Calculated properties

compound & symmetry & system & method & result & experiment \\
\hline
rhombohedral Sc6InN7 & R-3m, #166 & -3% (0001) biaxial strain & PBEsol & unit-cell parameter a 3.092 Å; c 55.16 Å; ρ_calc 5.263 g cm⁻³; average distance from each atom to its closest neighbor 2.209 Å; distance from nitrogen to the closest atom in its first coordination shell 2.188 Å; maximum first-shell N–neighbour separation r_max 2.268 Å & - \\
orthorhombic ordered Ta0.25Nb0.75N & Imm2, #44 & -2.4% (001) biaxial strain & PBEsol & unit-cell parameter a 2.884 Å; lattice parameter b 10.77 Å; c 5.201 Å; ρ_calc 10.60 g cm⁻³; average distance from each atom to its closest neighbor 2.159 Å; distance from niobium to the closest atom in its first coordination shell 2.161 Å & - \\
rhombohedral ordered Sn0.4Ge0.2Si0.4 & R3m, #160 & -1% (0001) biaxial strain & PBEsol & unit-cell parameter a 4.152 Å; c 51.67 Å; ρ_calc 4.731 g cm⁻³; average distance from each atom to its closest neighbor 2.517 Å; distance from germanium to the closest atom in its first coordination shell 2.385 Å; maximum first-shell Ge–neighbour separation r_max 2.654 Å & - \\
orthorhombic Ru2NiAl3 & Cmmm, #65 & +1.5% (001) biaxial strain & PBEsol & unit-cell parameter a 4.161 Å; lattice parameter b 12.52 Å; c 2.987 Å; ρ_calc 7.296 g cm⁻³; average distance from each atom to its closest neighbor 2.535 Å; distance from ruthenium to the closest atom in its first coordination shell 2.508 Å & - \\
monoclinic ordered In0.2Al0.8P0.5Sb0.5 & Cm, #8 & +3% axial strain in the [010] direction & r2SCAN & unit-cell parameter a 21.70 Å; lattice parameter b 4.286 Å; c 11.58 Å; ρ_calc 3.870 g cm⁻³; average distance from each atom to its closest neighbor 2.476 Å; distance from indium to the closest atom in its first coordination shell 2.568 Å & - \\
orthorhombic Nb4CN3 & Cmmm, #65 & - & r2SCAN & unit-cell parameter a 6.268 Å; lattice parameter b 8.864 Å; c 3.144 Å; ρ_calc 8.094 g cm⁻³; average distance from each atom to its closest neighbor 2.181 Å; distance from nitrogen to the closest atom in its first coordination shell 2.218 Å & - \\
Ga2S2Se & P-3m1 & at 1.5 GPa & PBE+D3(BJ) & unit-cell parameter a 3.660 Å; c 9.426 Å; ρ_calc 4.292 g cm⁻³; maximum first-shell Ga–neighbour separation r_max 2.350 Å; relative change in volume ΔV/V0 -3.547 % & - \\
orthorhombic NbIrCoNi & Pmmm, #47 & - & PBEsol & unit-cell parameter a 3.667 Å; lattice parameter b 3.691 Å; c 3.779 Å; ρ_calc 13.07 g cm⁻³; average distance from each atom to its closest neighbor 2.602 Å & - \\
Sc4InN5 & R-3m & -2% biaxial strain in the (0001) plane & PBE & unit-cell parameter a 3.166 Å; c 39.65 Å; ρ_calc 5.279 g cm⁻³; average distance from each atom to its closest neighbor 2.245 Å; distance from indium to the closest atom in its first coordination shell 2.306 Å; maximum first-shell In–neighbour separation r_max 2.306 Å & - \\
monoclinic AlTaO4 (aluminum tantalate) & C2/m, #12 & -0.75% (001) biaxial strain & PBE & unit-cell parameter a 12.17 Å; lattice parameter b 3.783 Å; c 6.540 Å; ρ_calc 6.290 g cm⁻³; average distance from each atom to its closest neighbor 1.873 Å; distance from oxygen to the closest atom in its first coordination shell 1.822 Å & AlTaO4 (C2/m): a = 12.135, b = 3.776, c = 6.449 Å (database entry for the structure in Z. Anorg. Allg. Chem. 596, on the paper's own axes); unstrained AlTaO4 (alumotantite, Pbcn): density 7.47 g/cm³ \\
rhombohedral RuNiGe4 & R-3m, #166 & +1% (11-20) biaxial strain & PBEsol & unit-cell parameter a 4.070 Å; c 20.32 Å; ρ_calc 7.790 g cm⁻³; average distance from each atom to its closest neighbor 2.470 Å; distance from nickel to the closest atom in its first coordination shell 2.457 Å; maximum first-shell Ni–neighbour separation r_max 2.498 Å & - \\
tetragonal PbSnO2 & P4mm, #99 & +2% axial strain in the [001] direction & PBE+D3(BJ) & unit-cell parameter a 3.911 Å; c 4.955 Å; ρ_calc 7.843 g cm⁻³; average distance from each atom to its closest neighbor 2.256 Å; distance from tin to the closest atom in its first coordination shell 2.222 Å; maximum first-shell Sn–neighbour separation r_max 2.222 Å & - \\
tetragonal NdMn4Co8 & I4/mmm, #139 & - & PBE & unit-cell parameter a 8.427 Å; c 4.549 Å & - \\
CdHgTe2 & P3m1 & P3m1 order with 50% unlike pairs & PBE & unit-cell parameter a 4.692 Å; c 30.75 Å; ρ_calc 6.438 g cm⁻³; average distance from each atom to its closest neighbor 2.874 Å & - \\
Li4VReO6 & C2/c & - & PBE+U & unit-cell parameter a 5.134 Å; lattice parameter b 8.882 Å; c 9.900 Å; angle β between the conventional lattice vectors a and c 99.90 ° & - \\
rhombohedral Mg2TiSiO6 & R3, #146 & -1% axial strain in the [1-100] direction & PBE & unit-cell parameter a 4.930 Å; c 13.73 Å; ρ_calc 3.776 g cm⁻³; average distance from each atom to its closest neighbor 1.867 Å; distance from magnesium to the closest atom in its first coordination shell 2.033 Å; maximum first-shell Mg–neighbour separation r_max 2.201 Å & - \\
tetragonal AgCuMn2Sb2 & P-4m2, #115 & - & PBEsol & unit-cell parameter a 3.947 Å; c 6.772 Å; ρ_calc 8.260 g cm⁻³; average distance from each atom to its closest neighbor 2.698 Å; distance from silver to the closest atom in its first coordination shell 2.791 Å; maximum first-shell Ag–neighbour separation r_max 2.900 Å & - \\
Sr2HfTiO6 & P4/mmm & - & PBEsol & unit-cell parameter a 5.654 Å; c 4.033 Å; ρ_calc 6.410 g cm⁻³; average distance from each atom to its closest neighbor 2.141 Å; distance from hafnium to the closest atom in its first coordination shell 2.016 Å; maximum first-shell Hf–neighbour separation r_max 2.057 Å & - \\
tetragonal Sc3Si2N3O4 & I-4m2, #119 & P = 5 GPa & r2SCAN & unit-cell parameter a 3.475 Å; c 18.47 Å; ρ_calc 4.424 g cm⁻³; average distance from each atom to its closest neighbor 1.903 Å; distance from scandium to the closest atom in its first coordination shell 2.032 Å; maximum first-shell Sc–neighbour separation r_max 2.683 Å & - \\
trigonal LaLu2TiO6 & P3m1, #156 & - & PBE & unit-cell parameter a 3.627 Å; c 11.40 Å; ρ_calc 8.087 g cm⁻³; average distance from each atom to its closest neighbor 2.206 Å & - \\
rhombohedral ordered In1.5Ga0.5O3 & R3, #146 & +2.4% axial strain in the [0001] direction & PBE & unit-cell parameter a 5.411 Å; c 14.75 Å; ρ_calc 6.794 g cm⁻³; average distance from each atom to its closest neighbor 2.080 Å; distance from oxygen to the closest atom in its first coordination shell 1.998 Å; maximum first-shell O–neighbour separation r_max 2.319 Å & - \\
berlinite aluminum phosphate & - & - & PBE & unit-cell parameter a 5.055 Å; c 11.16 Å; ρ_calc 2.459 g cm⁻³; average distance from each atom to its closest neighbor 1.578 Å & a = 4.942, c = 10.97 Å (berlinite, α-quartz type), density 2.566 g/cm³ (trigonal, 293 K) \\
La2CdVO6 & P21/c & - & PBE+U & unit-cell parameter a 5.638 Å; lattice parameter b 5.951 Å; c 9.901 Å; angle β between the conventional lattice vectors a and c 124.3 ° & - \\
trigonal ordered Sn0.125Ge0.625Si0.25 & P3m1, #156 & ordered P3m1 structure with 20% unlike-atom pairs & r2SCAN & unit-cell parameter a 4.036 Å; c 13.29 Å; ρ_calc 4.766 g cm⁻³; average distance from each atom to its closest neighbor 2.440 Å & - \\
orthorhombic PrSm2NiO6 & Cmc2_1, #36 & - & PBE+U & unit-cell parameter a 9.153 Å; lattice parameter b 11.56 Å; c 5.587 Å & - \\
rhombohedral ordered Mg0.5Cd0.5Sc2Al & R-3m, #166 & -1% (10-10) biaxial strain & LDA & unit-cell parameter a 4.801 Å; c 23.27 Å; ρ_calc 4.007 g cm⁻³; average distance from each atom to its closest neighbor 2.892 Å; distance from cadmium to the closest atom in its first coordination shell 2.883 Å; maximum first-shell Cd–neighbour separation r_max 2.927 Å & - \\
orthorhombic CdGeAs2 (cadmium germanium arsenide) & Fdd2, #43 & - & PBEsol & unit-cell parameter a 8.418 Å; lattice parameter b 8.419 Å; c 11.32 Å; ρ_calc 5.547 g cm⁻³; average distance from each atom to its closest neighbor 2.494 Å & CdGeAs2 (I-42d): density 5.6 g/cm³ (crystalline state) \\
rhombohedral CrTiCN & R3m, #160 & -2% (0001) biaxial strain & PBEsol & unit-cell parameter a 2.900 Å; c 14.34 Å; ρ_calc 6.004 g cm⁻³; average distance from each atom to its closest neighbor 2.026 Å; distance from nitrogen to the closest atom in its first coordination shell 2.071 Å; maximum first-shell N–neighbour separation r_max 2.086 Å & - \\
ordered Mg0.5Cd0.5Cl2 & - & 2D slab, uniaxially strained in-plane by +1%, normal to a shortest lattice vector & PBEsol & unit-cell parameter a 3.691 Å; lattice parameter b 6.508 Å; average distance from each atom to its closest neighbor 2.533 Å; height difference Δz between the highest and lowest atoms 2.837 Å; distance from chlorine to the closest atom in its first coordination shell 2.518 Å; maximum first-shell Cl–neighbour separation r_max 2.636 Å & - \\
rutile GeO2 & P42/mnm & - & PBE & unit-cell parameter a 4.486 Å; c 2.908 Å; ρ_calc 5.937 g cm⁻³; average distance from each atom to its closest neighbor 1.901 Å & a = 4.4, c = 2.87 Å (C4 (rutile) type), density 6.24 g/cm³ (tetragonal) \\
trigonal KTlBr2 & P-3m1, #164 & - & PBE & unit-cell parameter a 4.660 Å; c 8.137 Å; ρ_calc 4.377 g cm⁻³; average distance from each atom to its closest neighbor 3.361 Å & - \\
orthorhombic KScTi2O6 & Amm2, #38 & - & PBEsol & unit-cell parameter a 7.625 Å; lattice parameter b 5.410 Å; c 5.673 Å; ρ_calc 3.913 g cm⁻³; average distance from each atom to its closest neighbor 1.957 Å & - \\